First-principles data

PBE predicts that orthorhombic BiHf₂KO₆ (space group Amm2, No. 38) (+2.4% biaxial strain in the (001) plane, other dimensions held) has a calculated lowest direct band-gap energy E_dir of 3.666 eV.
PBE gives trigonal Ge₅Si₃ (space group P3m1, No. 156) (-3.6% uniaxial strain along [0001]) an elastic strain energy of 14.33 meV/atom and a uniaxial stress (tension positive) of -5.623 GPa.
PBE gives Y2TaNbO8 (space group C2) (+1.5% uniaxial strain along [010]) an elastic strain energy of 1.304 meV/atom and a uniaxial stress (tension positive) of 2.456 GPa.
PBEsol predicts that B1 zirconium mononitride (-3% biaxial strain in the (001) plane) (remark: without LO-TO splitting) has a highest optical phonon frequency at Γ of 588 1/cm.
HSE06@PBE gives cubic aluminium nitride (AlN) (space group F4̄3m, No. 216) a calculated lowest direct band-gap energy E_dir of 5.346 eV. In experiments on AlN (F-43m), the smallest direct gap is 5.93 eV (film, spectroscopic ellipsometry).
PW91 predicts that rhombohedral LaO₆Sc₂Y (space group R3, No. 146) has a calculated lowest direct band-gap energy E_dir of 4.226 eV.
PET-OMat-S (machine-learned potential) predicts that monoclinic Co₂O₄PbPd (space group P2/m, No. 10) (+1.5% uniaxial strain along [010]) has an elastic strain energy of 1.793 meV/atom and a uniaxial stress (tension positive) of 3.320 GPa.
TPSS gives a two-dimensional structure of MoO₆W (+1.6% biaxial strain in its plane) (remark: doubtful) an electron affinity χ of 8.7 eV.
LDA gives tetragonal NbS₈Ta (space group P422, No. 89) a ΔHf of -0.9 eV/atom.
PBEsol predicts that hexagonal N₆Nb₅ (space group P6₃/mcm, No. 193) (+1.5% biaxial strain in the (0001) plane) has a calculated bandgap of 0.0 eV.
PBEsol gives monoclinic B₂InN₆Sc₃ (space group C2, No. 5) a calculated bandgap of 0.7 eV.
GW (G0W0 from PBEsol) predicts that cubic CdO₄Zn₃ (space group P4̄3m, No. 215) has a calculated bandgap of 1.1 eV. In the lab, CdO4Zn3 (alloy, P63mc) shows a band gap of 2.46 eV (film, near-band-edge luminescence).